Computed values

r2SCAN+rVV10 run on phenacite-type germanium nitride finished: volume = 12.3 Å³ per atom
r2SCAN+rVV10 run on 1T-HfTe2 (space group P-3m1) finished: net spin moment = 0.00 μ_B/atom
r2SCAN+rVV10 run on rhombohedral Sr₂AsBr (space group R3̄m, No. 166) finished: net spin moment = 0.00 μ_B/atom
DFT-r2SCAN run on hexagonal SnPdPr (space group P6̄2m, No. 189) (remark: 4f moments left out) finished: net spin moment = 0.00 μ_B/atom
DFT-r2SCAN run on cubic BaTiO3 (space group Pm-3m), (100) surface finished: surface energy = 1.14 J/m²
derived from AMSET without the carriers' screening of phonons (r2SCAN's bands fitted to HSE06's, with spin-orbit coupling), and from the phonons' Boltzmann equation (r2SCAN+rVV10) run on tetragonal CdAg₂SiTe₄ (space group I4̄2m, No. 121) finished: p-type zT_max at 600 K with κ_lat extrapolated from 300 K = 1.13
DFT-r2SCAN run on hexagonal NiTiP₂ (space group P6₃/mmc, No. 194) finished: calculated bandgap energy = 0.00 eV
DFT-r2SCAN run on Mn7F16 (space group C2/m), (001) surface finished: surface energy = 0.18 J/m²
DFT-HSE06 run on monoclinic ordered GaSe₀.₇₅S₀.₂₅ (space group P2₁/m, No. 11) finished: calculated smallest direct gap = 2.01 eV
PBEsol, with the gap widened to HSE06's run on cubic spinel cadmium indate finished: high-frequency dielectric constant with the band gap corrected to the HSE06 value = 4.2, static dielectric constant ε0 with a scissor correction to the HSE06 gap = 10.6
DFT-HSE06 run on orthorhombic TlSm₂Te (space group Cmcm, No. 63) (remark: 4f moments left out) finished: net spin moment = 0.00 μ_B/atom
DFT-r2SCAN run on orthorhombic SnTiO₄ (space group Cmmm, No. 65) finished: calculated smallest direct gap = 2.21 eV
DFT-r2SCAN run on monoclinic Sc₅P₂S₄ (space group C2/m, No. 12), spin-orbit: if heavy finished: minimum over directions of the phonon-limited resistivity ρ at 300 K (r2SCAN, with SOC correction if any) = 24.95 μΩ cm, r2SCAN electrical resistivity anisotropy ratio (max/min, including any SOC correction) = 1.15, phonon-limited resistivity at 77 K from the Ziman formula (r2SCAN, including any spin-orbit correction) = 2.23 μΩ cm, r2SCAN phonon-limited temperature coefficient of resistivity α at 300 K with any correction for spin-orbit coupling = 0.407 % per K, Drude relaxation time at 300 K (r2SCAN, with any spin-orbit correction) = 20.3 fs, ωp (r2SCAN + SOC correction, if any) = 3.02 eV
r2SCAN+rVV10 run on Ag4TeSe5 (space group Pm), (101) surface finished: surface energy = 0.38 J/m²
r2SCAN+rVV10 run on rhombohedral In₃ScO₆ (space group R3, No. 146) finished: formation enthalpy = -2.38 eV/atom
Boltzmann equation in r2SCAN+rVV10 run on PbGa2O4 (space group Ama2) finished: fraction of the phonon thermal conductivity carried by interband tunneling at 300 K (r2SCAN BTE) = 21.64 %, highest-to-lowest directional ratio of lattice thermal conductivity κl at 300 K obtained by solving the BTE with r2SCAN force constants = 1.11, smallest principal value of the lattice thermal conductivity tensor at 300 K from the Boltzmann transport equation with r²SCAN = 1.35 W/m·K, average phonon linewidth-to-frequency ratio at 300 K from the Boltzmann transport equation with r2SCAN = 4.38 %, mean κ_lat at T = 300 K obtained by solving the phonon Boltzmann equation with r2SCAN force constants = 1.44 W/m·K, direction-averaged lattice thermal conductivity κL for 20 nm grains at 300 K from dispersion-corrected r2SCAN = 0.998 W/m·K
DFT-r2SCAN run on UTiNb2O10 (space group Fddd) finished: volume = 13.6 Å³ per atom; vs experiment: volume = 13.14 Å³/atom (diffraction)
DFT-HSE06 run on orthorhombic SmAsTe (space group Pnma, No. 62) (remark: 4f levels left out) finished: calculated bandgap energy = 0.48 eV
linear response in r2SCAN run on tetragonal Ta₅Ge₃ (space group I4/mcm, No. 140) finished: electron-phonon mass enhancement parameter λ at the r2SCAN level = 0.46
DFT-r2SCAN run on hexagonal Cu₂La₃Ge₄ (space group P6̄2m, No. 189) finished: net spin moment = 0.10 μ_B/atom
r2SCAN+rVV10 run on zincblende indium arsenide finished: κL along the highest-κ direction at 300 K (r2SCAN, BTE) = 26.83 W/m·K
r2SCAN+U run on triclinic Mg₃Na₅Sb₂O₁₀ (space group P1, No. 1) finished: ε∞ = 3.43, lowest optical phonon frequency ω_opt(Γ) = 105 cm^-1, top of the phonon spectrum at Γ with the LO–TO correction applied = 665 cm^-1, lowest polar phonon frequency = 105 cm^-1, birefringence Δn at zero frequency = 0.811
r2SCAN+U with the gap of HSE06, with independent particles run on tetragonal V₅Cs₂O₁₃ (space group I4mm, No. 107) finished: imaginary part of the film's refractive index at 365 nm = 0.14, refractive index n of the film at 365 nm = 1.84
r2SCAN+DMFT at 600 K with no U on the anions run on rhombohedral Ti₃ZrN₃ (space group R3m, No. 160), double counting: following, bands: r2scan, kelvin: 600, wavelength: 5000 finished: Eg from paramagnetic DMFT optics = 0.0 eV, reflectivity at 5000 nm (DMFT) = 82 %, optical absorption coefficient α at λ = 5000 nm (DMFT) = 24.5 per μm, ratio of DMFT to DFT optical spectral weight up to 0.5 eV = 107 %, α_sol (flat surface, DMFT) = 37 %, light transmittance τv (metal film, thickness 10 nm, DMFT) = 28 %